| compound | space group | case | observed | method | remark | result |
|---|---|---|---|---|---|---|
| tetragonal Y2La4Pd3Pt3 | I4/mmm | - | - | optB88-vdW | - | density of states within about 0.4 eV of the Fermi level 0.797 states/eV per atom |
| monoclinic Mg2CoZn2Cu | C2/m | - | - | WC | - | density of states within about 0.4 eV of the Fermi level 0.467 states/eV per atom |
| monoclinic VPd | P2/m | - | - | r2SCAN+rVV10 | doubtful: the cells may differ in a second way, such as a distortion that only some of them made, so their differences needn't come from the stated change | density of states within about 0.4 eV of the Fermi level 0.926 states/eV per atom |
| tetragonal HfTaNbC3 | P4mm | - | - | DFT (PBEsol) | - | density of states within about 0.4 eV of the Fermi level 0.299 states/eV per atom; shear modulus (Hill average) 212.9 GPa; Young's modulus (Hill average) 517.3 GPa; elastic constant C11 572.1 GPa; elastic constant C12 218.7 GPa; elastic constant C13 116.3 GPa |
| tetragonal V4Ir6AlIn | I4/mmm | - | - | mBEEF | - | density of states within about 0.4 eV of the Fermi level 0.785 states/eV per atom |
| hexagonal MnTe | P63/mmc | - | ordered moment 4.62 μB (for Mn, at 2 K, by neutron diffraction, on a single crystal) | DFT (PBEsol) | not the ground state | density of states within about 0.4 eV of the Fermi level 1.033 states/eV per atom; spin polarisation near the Fermi level -43.45 %; highest zone-centre vibration of the computed cell 185.8 cm⁻¹; largest spin moment on one atom 3.570 μB |
| monoclinic Ge5C | P21 | +3% axial strain in the [010] direction | - | hybrid DFT (HSE06) | - | density of states within about 0.4 eV of the Fermi level 0.092 states/eV per atom; energy relative to the unstrained cell 2.837 meV/atom; uniaxial stress, positive in tension 1.927 GPa |
| bcc Cr | - | - | - | WC | - | density of states within about 0.4 eV of the Fermi level 0.752 states/eV per atom |
| Hf2ZrIr6Pt3 | C2/m | -1.5% biaxial strain in the (001) plane | - | hybrid DFT (HSE06) | - | density of states within about 0.4 eV of the Fermi level 0.311 states/eV per atom; energy relative to the unstrained cell 14.93 meV/atom; mean in-plane stress, positive in tension -10.82 GPa |
| monoclinic CoPtCu10 | C2/m | - | - | DFT (r2SCAN) | - | density of states within about 0.4 eV of the Fermi level 0.338 states/eV per atom; spin polarisation near the Fermi level -12.71 %; largest spin moment on one atom 1.905 μB |
| tetragonal La2Sc4In3Ga3 | I4/mmm | - | - | SG4 | - | density of states within about 0.4 eV of the Fermi level 0.671 states/eV per atom; energy of mixing from LaSc2In3 and LaSc2Ga3 in the P4/mmm structure 29.40 meV/atom |
| monoclinic Ti4TaWAl6 | C2/m | - | - | DFT (r2SCAN) | - | density of states within about 0.4 eV of the Fermi level 0.623 states/eV per atom; highest zone-centre vibration of the computed cell 345.1 cm⁻¹; energy of mixing from Ti2TaAl3 and Ti2WAl3 in the Cmmm structure 7.186 meV/atom |